Calculated properties

## ordered Sn$_{0.5}$Si$_{0.5}$CO$_{4}$ (space group Imm2)
HSE06@PBE results
calculated electronic band gap: 4.22 eV

## In3AlGa2N6 (space group P31m)
AM05 results
remark: doubtful: it includes the strain energy of another functional's geometry
formation enthalpy: -0.40 eV atom⁻¹

## Cd3HgTe4 (space group Cm)
SevenNet-l3i5 (machine-learned potential) results
formation enthalpy: -0.39 eV atom⁻¹

## SrIn$_{2}$As$_{2}$ (space group P6$_{3}$/mmc)
PET-OMAD-S (machine-learned potential) results
formation enthalpy: -0.61 eV atom⁻¹

## CdSnS$_{3}$ (space group R$\bar{3}$)
DFT (PBE) results
incompressibility: 60 GPa

## Hf$_{3}$Zr$_{2}$SnO$_{2}$ (space group C2)
SCAN results
mean density of states in a window of roughly ±0.4 eV centred on E$_{F}$: 0.554 states/eV per atom

## wurtzite CdTe (space group P63mc), (10-10) surface, 7.9 Å film
HSE06@PBE results
calculated electronic band gap: 2.11 eV
experimental value: CdTe (P63mc): band gap 1.47 eV (film, UV-Vis absorption)

## ordered Si$_{1.5}$Ge$_{0.5}$C (space group Imm2)
DFT-LDA results
mean density of states in a window of roughly ±0.2 eV centred on E$_{F}$: 0.130 states/eV per atom

## Ga$_{2}$AlSbAs$_{2}$ (space group I$\bar{4}$m2)
r2SCAN meta-GGA results
V/N: 24.7 A^3/atom

## InSc$_{2}$N$_{3}$ (space group Immm), (010) surface, 6.8 Å film
DFT-LDA results
ionization potential (IP): 4.45 eV

## Nb$_{3}$SbO$_{10}$ (space group Cm)
DFT (PBE) results
remark: doubtful
effective mass of electrons: 1.54 m_0

## AuAg3Cu8Sn4 (space group Cm)
DFT (PBE) results
mean density of states in a window of roughly ±0.4 eV centred on E$_{F}$: 0.297 states/eV per atom

## WMoSi4 (space group C2/m), (100) surface, 3.9 Å film
DFT (PBEsol) results
mean NN distance: 2.492 Å
vertical distance between the film's topmost and bottommost nuclei: 2.454 Å
shortest interatomic distance d$_{min}$: 2.453 Å

## Al$_{3}$N$_{2}$P (space group P3m1)
AM05 results
formation enthalpy: -0.88 eV atom⁻¹

## scandium(III) oxide (space group R$\bar{3}$c), (0001) surface, 4.8 Å film
rigid-ion Morse (force field) results
surface energy: 1.83 J m⁻²

## calcium difluoride (space group Pmc2$_{1}$)
r2SCAN meta-GGA results
V/N: 14.2 A^3/atom
experimental value: CaF2 (Fm-3m): volume 13.59 Å³/atom (298 K, diffraction)

## 2H-ScCuO$_{2}$, (11$\bar{2}$0) surface, 8.1 Å film
HSE06 hybrid DFT results
calculated minimum direct band gap: 3.397 eV
experimental value: bulk ScCuO2 (3-layer polytype, R-3m): optical gap 3.88 eV (powder, UV-vis absorption spectra)

## Zr$_{3}$Ni$_{3}$Sb$_{4}$ (space group I$\bar{4}$3d), Au-for-Ni substitution (AuNi), 1 in 12
r2SCAN meta-GGA results
unit-cell edge length a: 9.141 Å
mean distance between the dopant and its 8 nearest neighbours: 2.802 Å
volume change per atom: 1.602 %

## InB$_{5}$N$_{6}$ (space group Cm), C-for-N substitution (CN) (site 4 of 4), 16.7% C
LAK results
net magnetic moment of the simulation cell (spin only): 1 μ_B
maximum spin magnetic moment on a single atom: 0.370 μ_B

## MgCd$_{2}$SeTe$_{2}$ (space group P3m1)
DFT (PBE) results
effective mass of electrons: 0.10 m_0

## Sc3CdC (space group Pm-3m)
DFT (PBEsol) results
incompressibility: 99 GPa

## rutile tin(IV) oxide, neutral O vacancy (VO), 24-atom cell
DFT (PBEsol) results
average displacement of first-nearest-neighbor atoms away from the defect site: -0.060 Å
largest displacement magnitude among host-lattice atoms: 0.077 Å

## CdO (space group Fm-3m)
DFT-LDA results
V/N: 12.6 A^3/atom
experimental value: volume 12.94 Å³/atom (diffraction)

## AlB2-type titanium diboride (space group P6/mmm), neutral interstitial H atom (H$_{i}$), 24-atom cell, Ti-rich
r2SCAN meta-GGA results
defect formation enthalpy ΔH$_{f}$: 1.59 eV

## AlBN$_{2}$ (space group R3m), (11$\bar{2}$0) surface, 11.4 Å film
PET-MAD-S 1.6 (machine-learned potential) results
remark: doubtful: the cells may differ in a second way, such as a distortion that only some of them made, so their differences needn't come from the stated change
surface energy: 0.26 J m⁻²

## bismuth thioiodide (space group Pnma), (010) surface, 8.3 Å film
r2SCAN meta-GGA results
remark: doubtful: it includes the strain energy of another functional's geometry
surface energy: 0.24 J m⁻²

## Ta$_{3}$Nb$_{4}$VC$_{5}$N$_{3}$ (space group Cm)
MACE-MPA-0 (machine-learned potential) results
formation enthalpy: -0.48 eV atom⁻¹

## ordered Al$_{0.5}$Ga$_{1.5}$NP (space group Pm)
SCAN results
remark: doubtful: it includes the strain energy of another functional's geometry
formation enthalpy: -0.49 eV atom⁻¹

## MgBi$_{2}$O$_{6}$ (space group P4$_{2}$/mnm)
r2SCAN meta-GGA results
V/N: 12.7 A^3/atom

## corundum-type dititanium trioxide, (0001) surface, 4.7 Å film
DFT (PBEsol) results
mean density of states in a window of roughly ±0.2 eV centred on E$_{F}$: 0.648 states/eV per atom

## ordered RbAuI$_{2.5}$Cl$_{0.5}$ (space group Cm)
DFT (PBEsol) results
V/N: 37.4 A^3/atom

## Sc$_{2}$AlN$_{3}$, (001) thin film, about 13 Å thick, with In for the outermost Sc
WC results
calculated minimum direct band gap: 0.443 eV